DFT results

Cu2ZrP2 in No. 164, -0.8% biaxial strain in the (0001) plane by LDA -> density of electronic states g(E) within roughly 0.2 eV on either side of the Fermi level 0.145 states/eV per atom, strain-induced change in total energy 1.670 meV/atom, average of the two in-plane principal stresses (tension taken as positive) -2.287 GPa
La2CoZrO6 in No. 225 by PBE (remark: not the ground state; doubtful: the run may have ended in a false, metastable or unconverged electronic or spin state) -> net magnetization 0.29 μB per atom
ZrNi2 in No. 227 by vdW-DF-cx -> density of electronic states g(E) within roughly 0.2 eV on either side of the Fermi level 1.020 states/eV per atom
Ga3SbN4 in No. 215 by PET-OMat-S (machine-learned potential) -> atomic volume 13.6 Å^3/atom
PbCdSe2 in P-6m2 by SevenNet-l3i5 (machine-learned potential) (remark: doubtful: it includes the strain energy of another functional's geometry) -> ΔH_f -0.35 eV per atom
La2Pd4Ga3Al3 in No. 191 by PBEsol -> lattice constant a 5.432 Å, unit-cell parameter c 8.478 Å, crystallographic density D_x 7.616 g/cm³, mean nearest-neighbour distance 2.703 Å, shortest Al–neighbor distance in the first coordination shell 2.585 Å, maximum distance from Al to its first-shell neighbors 2.716 Å
RuCoAl in No. 63, +2% biaxial strain in the (001) plane by PBEsol -> atomic volume 12.8 Å^3/atom
ordered Ge0.125Si0.875 in No. 6, on the lattice of SnSi7 by PET-OMat-S (machine-learned potential) -> B_0 68 GPa
MgNiFe4O8 in No. 160 by PBE -> calculated band gap 0.00 eV; vs measured: MgNiFe4O8 (alloy, Fd-3m): band gap = 1.92 eV (nanostructure, UV-visible spectroscopy)
Sr3ReCrO7 in No. 107 by PBE+U -> lattice constant a 3.920 Å, unit-cell parameter c 21.09 Å
orthorhombic-I HfO2 in No. 61 by HSE06@PBE -> calculated band gap 5.85 eV; vs measured: HfO2 (phase not stated): band gap = 5.5 eV (approximate)
ordered PdGe0.5Si0.5 in No. 26 by SevenNet-0 (machine-learned potential) (remark: without LO-TO splitting) -> maximum zone-center phonon frequency (no LO-TO splitting) 304 cm⁻¹